DFT results

| Formula | Space group | Functional | Calculated band-gap energy [eV] | lab value |
|---|---|---|---|---|
| distrontium stannate (Sr2SnO4) | Fddd | HSE06 hybrid DFT | 4.10 | Sr2SnO4 (Cmce): optical gap 4.6 eV (roughly, at an unstated temperature, by optical absorption) |